Cd2PCl2 (P21/c): theory against experiment

Volume. Calculations give 23.8 Å³/atom with r2SCAN+rVV10, 25.25 Å³/atom with DFT-PBE and 24.33 Å³/atom with DFT-r2SCAN. In the lab it is 23.90 Å³/atom (diffraction).